Ir4Rh3 intermetallic (space group Fmmm) | DFT (r2SCAN) | volume per atom: 14 Å3/atom
HfTiSi2O8 (space group Immm) | DFT (r2SCAN) | volume per atom: 10 Å3/atom
AgCu3 intermetallic (space group Imma) | PET-OMat-S (machine-learned potential) | volume per atom: 13 Å3/atom
Au8Ga2Sb (gold gallium antimonide) (space group C2/m) | r2SCAN-L | volume per atom: 19 Å3/atom
TaMo2C2 (tantalum molybdenum carbide) (space group C2/m) | DFT (PBEsol) | volume per atom: 12 Å3/atom
MgHg2SSe2 (space group P1) | PET-OMat-S+D3(BJ) (machine-learned potential) | volume per atom: 27 Å3/atom
Ti2GaN MAX phase | DFT (PBEsol) | volume per atom: 13 Å3/atom
WTe3O12 (space group R-3) | DFT (PBEsol) | volume per atom: 12 Å3/atom
K2PuCl6 (space group C2/m) | PET-OMat-S (machine-learned potential) | volume per atom: 34 Å3/atom [experiment: volume = 31.14 Å³/atom (diffraction)]
antiperovskite Sc3InN (space group Pm-3m) | DFT (PBEsol) | volume per atom: 17 Å3/atom [experiment: volume = 17.60 Å³/atom (diffraction)]
NbNi intermetallic (space group P4/nmm) | MACE-MPA-0 (machine-learned potential) | volume per atom: 15 Å3/atom
InBiS (indium bismuth sulfide) (space group C2/m) | r2SCAN+D3(BJ) | volume per atom: 30 Å3/atom
BaSr4La (space group Amm2) | DFT (PBEsol) | volume per atom: 48 Å3/atom
Sc6Bi2SbSe3 (space group C2/m) | DFT (PBEsol) | volume per atom: 22 Å3/atom
HfSeHI (space group R3m) | rVV10 | volume per atom: 21 Å3/atom
K2NbCl6 (potassium niobium chloride) (space group P-3m1) | DFT (LDA) | volume per atom: 23 Å3/atom